DFT results

- orthorhombic La4N2Te3 (#62): r2SCAN and r2SCAN+rVV10 εs 20
- monoclinic ordered Mg0.5Cd0.5Te (#8): r2SCAN+rVV10 and r2SCAN (remark: signs depend on the cell's orientation) piezoelectric coefficient d11 -3.3 pC/N, piezoelectric coefficient d12 1.6 pC/N, piezoelectric coefficient d13 1.7 pC/N, piezoelectric coefficient d15 -3.0 pC/N, piezoelectric coefficient d24 5.6 pC/N, piezoelectric coefficient d26 2.9 pC/N
- LiBr·H2O (Cmcm): r2SCAN ΔEf -1.4 eV atom⁻¹; vs measured: formation enthalpy = -662.4 kJ/mol for LiH2BrO (powder, 298.15 K, National Bureau of Standards evaluation of thermochemical measurements)
- trigonal PtLaSbO6 (#149): r2SCAN formation energy relative to the convex hull 0.0 meV per atom, cohesion energy 5.20 eV atom⁻¹, ρ_calc 7.30 g/cm3, heat of formation with spin-orbit effects included -1.966 eV atom⁻¹
- cubic ordered GaSb0.125As0.875 (#216), p-type carriers: HSE06+SOC thermoelectric power at 300 K and a carrier density of 1e+18 cm⁻³ 418 μV/K, thermoelectric power at 300 K and a carrier density of 1e+19 cm⁻³ 228 μV/K, thermoelectric power at 300 K and a carrier density of 1e+20 cm⁻³ 85 μV/K, thermoelectric power at 300 K and a carrier density of 1e+21 cm⁻³ 33 μV/K
- orthorhombic InCu3BaS4 (#40): HSE06 high-frequency relative permittivity 6.21, real part of the refractive index 2.49, birefringence δ 0.010, below-bandgap Fresnel reflectance 0.183, clamped-ion polarisability 28.8 Å³ per formula unit
- Ba3GeO (Pnma), Ge 3d core level, reference: germanium, in space group 227: r2SCAN core-electron binding energy (CEBE) measured from the VB top 27.69 eV, core-level shift -1.67 eV, initial-state component of the XPS chemical shift -1.53 eV, core-level shift due to final-state effects -0.14 eV
- triclinic SrZn(OH)4·H2O (#2), p-type carriers: r2SCAN+SOC (remark: The holes are so heavy that they may hop rather than move in bands, which the calculation assumes) thermoelectric power at 900 K and a carrier density of 1e+18 cm⁻³ 860 μV/K, thermoelectric power at 900 K and a carrier density of 1e+19 cm⁻³ 661 μV/K, thermoelectric power at 900 K and a carrier density of 1e+20 cm⁻³ 463 μV/K, thermoelectric power at 900 K and a carrier density of 1e+21 cm⁻³ 264 μV/K